Calculations on TiCoSi (space group Pnma, no. 62) with r2SCAN meta-GGA yield a DOS within ~0.4 eV of EF of 0.711 states/eV per atom.

Calculations on In substituting for Pd (InPd) (next to 4 Ca and 8 Pd) in CaTaPd6 (space group P4/mmm, no. 123) (site fraction 1/24) with OFR2 (remark: doubtful) yield a DOS within ~0.4 eV of EF of 0.195 states/eV per atom.

With SOGGA, we obtain for MnHgTe2 (space group R-3m, no. 166) a DOS within ~0.4 eV of EF of 0.521 states/eV per atom, a spin polarisation of the electronic states near the Fermi level of 1.43 % and a highest spin magnetic moment among all atomic sites of 3.206 μB.

Calculations on In substituting for Sn (InSn) (next to 6 S) in NbSn2S5Se (space group P1, no. 1) (site fraction 1/8) with r2SCAN meta-GGA yield a DOS within ~0.4 eV of EF of 0.226 states/eV per atom.

Calculations on PtPdAgGa (space group P4mm, no. 99) with r2SCAN meta-GGA yield a DOS within ~0.4 eV of EF of 0.253 states/eV per atom.

Calculations on Y6CSe3S2 (space group C2/m, no. 12) with OFR2 yield a DOS within ~0.4 eV of EF of 0.359 states/eV per atom.

With rVV10, we obtain for W2TiMoTe8 (space group Pmm2, no. 25) a DOS within ~0.4 eV of EF of 0.487 states/eV per atom.

Calculations on a neutral P self-interstitial (P_i) in In2BPAs2 (space group Imm2, no. 44) (30-atom simulation cell) with DFT-LDA yield a DOS within ~0.4 eV of EF of 0.127 states/eV per atom.

With GGA-PBEsol, we obtain for Fe3Al4 (space group I4/mmm, no. 139) a DOS within ~0.4 eV of EF of 0.504 states/eV per atom, a spin polarisation of the electronic states near the Fermi level of 13.74 % and a highest spin magnetic moment among all atomic sites of 1.819 μB.

With r2SCAN meta-GGA, we obtain for P substituting for S (P_S) (site 6 of 8) in Ta2WVS8 (space group P3m1, no. 156) (site fraction 1/24) a DOS within ~0.4 eV of EF of 0.364 states/eV per atom, a spin polarisation of the electronic states near the Fermi level of -19.33 %, a net spin magnetic moment per cell of 7.15 μB and a highest spin magnetic moment among all atomic sites of 1.018 μB.

Calculations on Mg3Si2 (space group P4_32_12, no. 96) with MS-PBEl yield a DOS within ~0.4 eV of EF of 0.281 states/eV per atom.

Calculations on Sc2Co3Ga (space group R-3m, no. 166) with r2SCAN meta-GGA yield a DOS within ~0.4 eV of EF of 1.202 states/eV per atom.

With HSE06 hybrid DFT, we obtain for Mo substituting for Ir (MoIr) in L12 TiIr3 (site fraction 1/24) a DOS within ~0.4 eV of EF of 0.504 states/eV per atom.

Calculations on Pt2Co4Ni3IrAl10 (space group Cm, no. 8) with r2SCAN meta-GGA yield a DOS within ~0.4 eV of EF of 0.258 states/eV per atom, a spin polarisation of the electronic states near the Fermi level of 9.12 % and a highest spin magnetic moment among all atomic sites of 1.311 μB.

With rVV10, we obtain for a neutral Se-on-Ta antisite (SeTa) in TaNb2WSe8 (space group Pmm2, no. 25) (48-atom simulation cell) a DOS within ~0.4 eV of EF of 0.537 states/eV per atom.

With r2SCAN meta-GGA, we obtain for ScCu5Ga6Si (space group P1) (middle pair) a DOS within ~0.4 eV of EF of 0.250 states/eV per atom.

With DFT-LDA, we obtain for HfNb2Si2C5 (space group Cm, no. 8) a DOS within ~0.4 eV of EF of 0.356 states/eV per atom.

With DFT-LDA, we obtain for Nb3VAu2 (space group Amm2) a DOS within ~0.4 eV of EF of 0.750 states/eV per atom.

When Sr2CuFeO3S (P4/nmm) is measured, the ordered moment is 3.42 μB (for Fe, 1.5 K, neutron powder diffraction). Calculations on Sr2CuFeO3S (space group P4/nmm, no. 129) with PBEsol+SOC yield a DOS within ~0.4 eV of EF of 0.372 states/eV per atom, a highest spin magnetic moment among all atomic sites of 3.495 μB and a highest atom-resolved orbital moment mL in absolute value of 0.066 μB.

Calculations on a neutral vacant Ag site (VAg) (12-fold site) in SrAg9Zn3 (space group P-1, no. 2) (26-atom simulation cell) with r2SCAN meta-GGA yield a DOS within ~0.4 eV of EF of 0.327 states/eV per atom.

Calculations on MoPt2Si3 (space group Pmc2_1, no. 26) with TM yield a DOS within ~0.4 eV of EF of 0.210 states/eV per atom.

With r²SCAN+SOC, we obtain for a neutral H interstitial defect (H_i) in Zr3In2Al (space group P4/mmm, no. 123) (24-atom simulation cell) a DOS within ~0.4 eV of EF of 0.580 states/eV per atom.

With r2SCAN meta-GGA, we obtain for TiCoNi2Al4 (space group P4/mmm) a DOS within ~0.4 eV of EF of 0.533 states/eV per atom.

Calculations on Au substituting for Si (AuSi) in BaSi2 (space group P6/mmm, no. 191) (4.17% Au-doped) with r2SCAN meta-GGA (remark: doubtful: the cells may differ in a second way, such as a distortion that only some of them made, so their differences needn't come from the stated change) yield a DOS within ~0.4 eV of EF of 0.444 states/eV per atom.

Calculations on Pb substituting for In in Ir5In2Sn5 (space group I4mm) (1 in 6) with GGA-PBEsol (remark: doubtful: the average over energy may be far from the value at the Fermi level itself, and can even change the other way) yield a DOS within ~0.4 eV of EF of 0.417 states/eV per atom.

With HISS, we obtain for La2Ni3Zn5 (space group P-4m2, no. 115) a DOS within ~0.4 eV of EF of 0.410 states/eV per atom.

With GGA-PBEsol, we obtain for Hf2MnNi9 (space group P4/mmm, no. 123) a DOS within ~0.4 eV of EF of 0.741 states/eV per atom, a spin polarisation of the electronic states near the Fermi level of 19.60 % and a highest spin magnetic moment among all atomic sites of 3.291 μB.

Calculations on Ag5ZnP (space group P4/mmm, no. 123) with HSE06 hybrid DFT yield a DOS within ~0.4 eV of EF of 0.235 states/eV per atom.

Calculations on a neutral vacant Cr site (Va_Cr) (next to 4 Cr and 4 V) in VCr5 (space group Cmmm, no. 65) (24-atom simulation cell) with mTASK yield a DOS within ~0.4 eV of EF of 0.616 states/eV per atom.

Calculations on Mn2FeIr (space group Fm-3m, no. 225) with GGA-PBEsol yield a DOS within ~0.4 eV of EF of 1.050 states/eV per atom, a spin polarisation of the electronic states near the Fermi level of 65.13 %, a highest spin magnetic moment among all atomic sites of 2.531 μB and a ΔH_mix relative to Fe3Ir (Fm-3m) and Mn3Ir (Fm-3m) of 21.63 meV per atom.

Calculations on Zr substituting for Hf (10-fold site) in Hf4Ni3P8 (space group P-4m2) (25% Zr) with r2SCAN meta-GGA yield a DOS within ~0.4 eV of EF of 0.390 states/eV per atom.

Calculations on a neutral Y-on-Ga antisite (YGa) (8-fold site) in YRh4NiGa2 (space group P4/mmm, no. 123) (32-atom simulation cell) with r²SCAN+rVV10 yield a DOS within ~0.4 eV of EF of 0.521 states/eV per atom, a spin polarisation of the electronic states near the Fermi level of -42.00 %, a net spin magnetic moment per cell of 6.403 μB and a highest spin magnetic moment among all atomic sites of 0.985 μB.